{"compound": "Hf2N2S", "space_group": "P63/mmc", "method": "r2SCAN meta-GGA", "volume [Å^3/atom]": 14.2}
{"compound": "Y3AsS3", "space_group": "R3c", "method": "r2SCAN meta-GGA", "magnetic moment [μ_B/atom]": 0.00}
{"compound": "AlN2Ta", "space_group": "P63/mmc", "system": "(10-10) facet", "method": "r2SCAN meta-GGA", "work function φ [eV]": 3.67}
{"compound": "Au2O2Rh", "space_group": "P-3m1", "method": "the learned potential PET-MAD, at its own relaxed structure and not DFT's", "volume after relaxation with a machine learning potential [Å^3/atom]": 13.78, "MLIP formation energy (MLIP-relaxed structures) [eV per atom]": -0.462, "MLIP energy above competing phases (MLIP-relaxed structures) [meV per atom]": 106}
{"compound": "Br2F4Pb3", "space_group": "P-3m1", "method": "HSE06+D3", "theoretical energy band gap [eV]": 4.18}
{"compound": "AlNi3Pu2", "space_group": "R-3m", "method": "r2SCAN meta-GGA", "maximum on-site magnetic moment [Bohr magnetons]": 4.61, "μ_0M_s [T]": 0.00, "magnitude of the spin polarization at the Fermi level [%]": 0.0, "energy advantage of parallel spin alignment over the best alternative arrangement [meV per magnetic atom]": -57}
{"compound": "CuNb3Ru2Sn3", "space_group": "Cc", "method": "r2SCAN meta-GGA", "density ρ [g cm⁻³]": 8.59, "decomposition energy (negative if stable) [meV per atom]": 32, "cohesive energy of the solid [eV per atom]": 5.29}
{"compound": "rhombohedral chromium(III) chloride", "method": "r²SCAN+rVV10", "remark": "the magnetic order is undecided", "maximum on-site magnetic moment [Bohr magnetons]": 2.70, "μ_0M_s [T]": 0.40, "energy advantage of parallel spin alignment over the best alternative arrangement [meV per magnetic atom]": 0.0, "measured": "ordered moment = 2.86 μB (for Cr, at 5.5 K, by neutron diffraction, on a single crystal), saturation magnetisation = 0.39 T (BiI3 type)"}
{"compound": "Er2Ni2Sc", "space_group": "R-3", "method": "r2SCAN meta-GGA", "remark": "4f moments left out", "magnetic moment [μ_B/atom]": 0.00}
{"compound": "gamma-germanium selenide", "method": "r²SCAN+D4", "E_f [eV per atom]": -0.24, "measured": "GeSe (Pnma): formation enthalpy = -50.3 kJ/mol (298.15 K, fluorine combustion calorimetry)"}
{"compound": "strontium–oxygen complex in Ga32In4N36", "method": "HSE06 with charge correction, and PBE+U band edges corrected to HSE06", "energy of the defect level above the VB edge [eV]": 0.5499, "luminescence energy E_lum [eV]": 1.79}
{"compound": "Ga2Ni", "space_group": "Fm-3m", "method": "r2SCAN meta-GGA", "magnetic moment [μ_B/atom]": 0.00}
{"compound": "strontium peroxide", "space_group": "Immm", "method": "r2SCAN meta-GGA", "E_f [eV per atom]": -2.08, "measured": "SrO2 (I4/mmm): formation enthalpy = -153.6 kcal/mol (298 K)"}
{"compound": "tetragonal zinc phosphide", "method": "HSE06 hybrid DFT", "theoretical energy band gap [eV]": 1.22, "measured": "band gap = 1.5 eV (tetragonal, direct)"}
{"compound": "SiTeTh", "space_group": "P4/nmm", "method": "r²SCAN+rVV10", "density ρ [g cm⁻³]": 8.02, "decomposition energy (negative if stable) [meV per atom]": 68, "cohesive energy of the solid [eV per atom]": 5.54, "DOS at E_F [per eV per atom]": 0.19, "measured": "density = 7.97 g/cm³ (tetragonal, powder, directly measured)"}
{"compound": "uranyl bromide", "space_group": "R-3m", "system": "(0001) facet", "method": "r²SCAN+rVV10", "specific surface energy [J m-2]": 0.15}